According to r2SCAN+rVV10, In19As14Te7 (P31m) has an average volume per atom of 31 Å³/atom.

According to r2SCAN meta-GGA, La2Ga2Sb (R-3m) has an average volume per atom of 28 Å³/atom.

At the r2SCAN+rVV10 level, orthorhombic Cs4Li3AlAs2Te2 (Pccm) shows an average volume per atom of 31 Å³/atom.

According to r2SCAN+rVV10, tetragonal RaNiC2 (radium nickel carbide) (P4122) has an average volume per atom of 23 Å³/atom.

According to r2SCAN meta-GGA, orthorhombic intermetallic WPt3 (Pmmn) has an average volume per atom of 15 Å³/atom.

At the r2SCAN meta-GGA level, orthorhombic intermetallic FeNi2Pt3 (Cmmm) shows an average volume per atom of 13 Å³/atom.

According to HSE06 hybrid DFT, La3NbO7 (Cmcm) has an average volume per atom of 15 Å³/atom. In the lab, it shows a volume of 15.01 Å³/atom (diffraction).

At the HSEsol level, monoclinic Cs24Th11TiSe36 (cesium thorium titanium selenide) (Cm) shows an average volume per atom of 36 Å³/atom.

At the r2SCAN meta-GGA level, rhombohedral Tc3C2 (technetium carbide) (R-3m) shows an average volume per atom of 11 Å³/atom.

According to r2SCAN+rVV10, monoclinic Mg3Mn(BF4)8 (C2/m) has an average volume per atom of 11 Å³/atom.

According to BEEF-vdW, SrCaNi (Cmcm) has an average volume per atom of 33 Å³/atom.

According to r2SCAN meta-GGA, monoclinic Pb18PdZr5Ti12O54 (Pm) has an average volume per atom of 13 Å³/atom.